Computed values

1. rock-salt calcium monosulfide, at 3 GPa: DFT (r2SCAN) volume 22.2 Å3/atom; vs experiment: CaS (Fm-3m) at ambient pressure: volume 23.03 Å³/atom (diffraction)
2. AlBP2 [P3m1]: RPBE volume 16.4 Å3/atom
3. rock-salt lanthanum monoantimonide [Fm-3m]: DFT (PBEsol) bulk modulus K 57 GPa; vs experiment: bulk modulus 71.5 GPa
4. AgCuPt [F-43m]: DFT (PBEsol) (remark: without LO-TO splitting) highest Γ-point phonon frequency 231 cm⁻¹